compound & space group & system & method & remark & calculated E$_{g}$^dir [eV] & experiment \\
\hline
β-LiGaO$_{2}$ & - & at the r²SCAN equilibrium geometry & G0W0 from r²SCAN & - & 6.16 & band gap 5.2 eV \\
marcasite-type RuP$_{2}$ & Pnnm & - & MS2 & - & 1.25 & - \\
Tl$_{4}$CdI$_{6}$ & P4/mnc & using the r2SCAN-rVV10 relaxed structure & G0W0 from HSE06 & - & 3.36 & band gap 2.8 eV (direct) \\
K$_{2}$Sn$_{2}$S$_{5}$ & C2/c & - & HSE & - & 2.70 & - \\
tetragonal LaOCl & - & - & vdW-DF2 & - & 3.93 & - \\
orthorhombic perovskite SrHfO$_{3}$ & Pnma & - & B3LYP & - & 6.15 & SrHfO3 (Pnma): band gap 6.1 eV (film, spectroscopic ellipsometry) \\
gamma-Si3N4 & Fd-3m & - & GGA-PBEsol & - & 3.32 & band gap 4.8 eV (c (cubic)) \\
Cs$_{2}$HgSn$_{3}$Se$_{8}$ & P2$_{1}$2$_{1}$2$_{1}$ & using the r2SCAN-rVV10 relaxed structure & PBE0 & - & 2.52 & band gap 1.96 eV (orthorhombic) \\
CaMg$_{2}$Bi$_{2}$ & P-3m1 & using the r2SCAN-rVV10 relaxed structure & QSGW & - & 1.58 & - \\
RbBiGeS4 & P21/c & on the r2SCAN+rVV10 structure & HSE & - & 2.71 & - \\
Ba$_{3}$V$_{4}$O$_{13}$ & C2/c & - & HSEsol & - & 4.77 & - \\
BaNd$_{2}$ZnO$_{5}$ & I4/mcm & - & GGA-PBEsol & 4f levels left out & 3.17 & - \\
ThO2 & Fm-3m & - & vdW-DF2 & - & 4.41 & band gap 5.4 eV (fluorite (cubic), single crystal, spectroscopic ellipsometry) \\
Bi$_{2}$Mo$_{3}$O$_{12}$ & P2$_{1}$/c & at the r²SCAN equilibrium geometry & r²SCAN0 & - & 4.66 & band gap 2.88 eV \\
BaSnS$_{2}$ & P2$_{1}$/c & using the r2SCAN-rVV10 relaxed structure & G0W0 from r²SCAN, plus r²SCAN's shift by spin-orbit coupling & - & 2.93 & band gap 2.4 eV (monoclinic) \\
HgIn2S4 & Fd-3m & on the r2SCAN structure & LC-ωPBE & - & 6.53 & smallest direct gap 1.75 eV (optical reflection) \\